{"compound": "cubic BAs", "space_group": "F-43m", "method": "r²SCANh", "calculated minimum direct band gap [eV]": 3.98, "crystal density [g/cc]": 5.24, "energy above the convex hull of competing phases [meV/atom]": 7, "expt.": "smallest direct gap 4.12 eV (zinc blende, 300 K, spectroscopic ellipsometry), density 5.22 g/cm³ (zincblende, 300 K)"}
{"compound": "Dy2Pd2Ga", "space_group": "C2/c, #15", "method": "r2SCAN", "crystal density [g/cc]": 9.95, "energy above the convex hull of competing phases [meV/atom]": 36, "electronic DOS g(EF) [per eV per atom]": 0.52}
{"compound": "Ga5As3Te3", "space_group": "Pmm2", "method": "rev-vdW-DF2", "crystal density [g/cc]": 5.37, "energy above the convex hull of competing phases [meV/atom]": 12}
{"compound": "Ba2Cu2O3", "space_group": "C2/m", "method": "r²SCANh", "high-frequency relative permittivity": 3.92, "lowest optical phonon frequency at Γ [cm⁻¹]": 55, "maximum phonon frequency ω_max at Γ (with NAC) [cm⁻¹]": 811}
{"compound": "RuO2(110)", "space_group": "P42/mnm, #136", "method": "r2SCAN", "WF [eV]": 5.7, "expt.": "RuO2 (tetragonal, P42/mnm): work function 5.2 eV"}
{"compound": "VB3", "space_group": "C2/m", "method": "isotropic Eliashberg theory in r²SCAN", "isotropic Eliashberg Tc (r2SCAN) [K]": 0.0}
{"compound": "PtTeI2", "space_group": "P21/m", "method": "r²SCAN+rVV10", "V/N [Å^3/atom]": 30}
{"compound": "Sr2CuMnO3S", "space_group": "P4/nmm", "method": "r2SCAN", "crystal density [g/cc]": 5.29, "energy above the convex hull of competing phases [meV/atom]": 34, "atomization energy per atom [eV atom⁻¹]": 4.99, "electronic DOS g(EF) [per eV per atom]": 0.14}
{"compound": "Nd2GaSe", "space_group": "Cmcm, #63", "method": "r²SCAN+rVV10", "remark": "4f moments left out", "net magnetization [Bohr magnetons per atom]": 0.0}
{"compound": "Tl2Ag2GeTe4", "space_group": "Fmm2, #42", "method": "r²SCAN+rVV10", "K0 [GPa]": 32}
{"compound": "MgAl5O8", "space_group": "F-43m, #216", "method": "r2SCAN", "K0 [GPa]": 194}
{"compound": "ordered In0.5Al0.5N", "space_group": "P3m1, #156", "method": "HSE06", "E_form [eV atom⁻¹]": -0.6}
{"compound": "Zn2TeS", "space_group": "I-42d", "method": "Pollmann-Büttner model on r²SCAN+rVV10, with the ions' screening", "direct exciton binding energy including phonon screening [eV]": 0.0171, "radius of the direct exciton with lattice screening [angstrom]": 41.9}
{"compound": "Fe2Ni", "space_group": "Cmcm, #63", "method": "r2SCAN", "calculated VBM–CBM gap [eV]": 0.0}
{"compound": "ordered Mg0.75Cd0.25O", "space_group": "Pmn21, #31", "method": "r²SCAN+rVV10", "net magnetization [Bohr magnetons per atom]": 0.0}
{"compound": "RbCuPdSe5", "space_group": "P21/m", "method": "r2SCAN", "crystal density [g/cc]": 5.21, "energy above the convex hull of competing phases [meV/atom]": -15, "atomization energy per atom [eV atom⁻¹]": 3.18}